At the PW91 level, Bi1 Li3 Te4 (space group I-42m) (remark: doubtful: it includes the strain energy of another functional's geometry) shows a formation energy per atom of -0.49 eV per atom.
At the PBE+D3(BJ) level, 6H-cadmium iodide (space group P-3m1) (-1.5% (0001) biaxial strain) shows a length of lattice vector a of 4.177 Å, a lattice constant c of 20.73 Å, a volumetric mass density of 5.822 g cm⁻³, a mean NN distance of 2.985 Å, a shortest Cd–neighbor distance in the first coordination shell of 2.984 Å and a longest Cd–neighbour distance in the first coordination sphere of 2.985 Å. In the lab, unstrained CdI2 (P-3m1 polytype with c = 20.52 A) shows a = 4.24, c = 20.52 Å. In the lab, unstrained CdI2 (α) shows a density of 5.67 g/cm³.
At the SevenNet-l3i5 (machine-learned potential) level, tricalcium tungstate (space group R-3) (pressure: 16 GPa) shows a volume per atom of 12.8 Å^3/atom. Experiment gives Ca3WO6 (P21/c) at ambient pressure a volume of 12.91 Å³/atom (diffraction).
At the PBE0 level, Al2 In1 N4 Sc1 (space group I-4m2) shows a theoretical Eg (direct) of 4.129 eV.
According to r²SCAN, lithium bifluoride (space group R-3m) has a volume per atom of 8.5 Å^3/atom.
At the r²SCAN level, In3 Ru1 (space group P42/mnm) ([001] axis strained by +3%, remaining dimensions unchanged) shows a mean NN distance of 2.690 Å, a shortest In–neighbor distance in the first coordination shell of 2.653 Å and a longest In–neighbour distance in the first coordination sphere of 2.822 Å.
At the SevenNet-0 (machine-learned potential) level, C1 N2 Ru6 (space group P312) (remark: doubtful: it relaxed to a cell whose proportions differ from the given one's by over 8%) shows a lowest q = 0 optical phonon frequency ν_opt (minus sign if imaginary) of -162.0 cm⁻¹.
At the PET-OMat-S (machine-learned potential) level, Pt5Al3 (space group Pbam) (-1.2% biaxial strain in the (001) plane) shows a strain energy of 3.118 meV atom⁻¹ and a mean in-plane stress σ∥ (positive = tensile) of -2.883 GPa.
At the PET-OMAD-S (machine-learned potential) level, a sheet of GeBi2Te4 (+1% uniaxial strain in its plane, at right angles to a shortest lattice vector, other dimensions held) shows a strain energy of 0.381 meV atom⁻¹ and a σ2D (uniaxial, tensile positive) of 0.545 N/m.
According to GGA-PBEsol, nickel diarsenide (space group Fm-3m) ([110] axis strained by +1.5%, remaining dimensions unchanged) has a N(E) within ~0.2 eV of EF of 0.307 states/eV per atom, an average electron speed at the Fermi level of 5.485 10⁵ m/s, a strain energy of 1.837 meV atom⁻¹ and a σ (uniaxial, tension positive) of 2.367 GPa.
At the r2SCAN+D3(BJ) level, CdGa2Sb2 (space group Cmmm) (on the lattice of CdGa2Bi2) shows a mean NN distance of 2.838 Å and an average of the 8 shortest interatomic distances from the Sb site of 3.270 Å.
At the HSE level, Re1 Se8 W3 (space group P-6m2) (+1.6% uniaxial strain parallel to [11-20]) shows a magnetic moment of 0.07 Bohr magnetons per atom.